DFT results

compound & symmetry & system & measured & method & remark & result \\
\hline
rock-salt lanthanum antimonide & Fm$\bar{3}$m, No. 225 & neutral missing La atom, 32-atom cell, Sb-rich & - & LDA & doubtful: it includes the strain energy of another functional's geometry & formation energy E$_f$ 3.14 eV \\
ordered AlSe$_{0.5}$S$_{0.5}$ & R3m, No. 160 & 2D sheet, 3 layers & - & r²SCAN+D3(BJ) & doubtful & EA 4.09 eV \\
2H-gallium(II) sulfide & - & - & band gap = 2.5 eV & PBE+D4 & - & calculated energy band gap 1.48 eV \\
W$_2$MoGe$_2$Si$_4$ & Cm, No. 8 & Ga incorporated on the Si sublattice (next to 2 Ge, 3 Mo, 3 Si and 2 W), 1 in 12 & - & optB88-vdW & doubtful: it includes the strain energy of another functional's geometry & substitution energy E$_{sub}$ 0.29 eV \\
SnPtS$_2$Se$_2$ & Pm, No. 6 & 2D sheet, 3 layers & - & rev-vdW-DF2 & doubtful & EA 5.64 eV \\
thallium tetrafluoroaluminate & I4/mcm, No. 140 & S incorporated on the F sublattice (1-fold site), 1 in 16 & - & PBE & - & largest atomic spin magnetic moment 0.370 Bohr magnetons \\
Al$_4$GeO$_8$ & C2/m, No. 12 & (001) facet, 22.8 Å film & - & rigid-ion Morse (force field) & - & surface energy σ 2.42 J/m² \\
ordered Hf$_{0.5}$Ti$_{0.5}$GeSi & F222, No. 22 & - & - & PBEsol & - & density of states N(E) averaged over approximately E$_F$ ± 0.4 eV 0.337 states/eV per atom \\
matlockite (PbFCl) & P4/nmm, No. 129 & (100) facet, 4.1 Å film & - & LDA & - & EA 3.63 eV \\
Heusler Co$_2$MnGa & - & - & saturation moment per atom = 1.035 μB (5 K, magnetometry) & PBEsol & - & magnetic moment 1.02 Bohr magnetons per atom \\
rock-salt zirconium nitride & Fm$\bar{3}$m, No. 225 & - & - & PBE & - & density of states N(E) averaged over approximately E$_F$ ± 0.4 eV 0.318 states/eV per atom \\
ZrCuSi$_2$ & P4/nmm, No. 129 & (100) facet, 7.4 Å film & - & PBE & doubtful: it includes the strain energy of another functional's geometry & surface energy σ 1.89 J/m² \\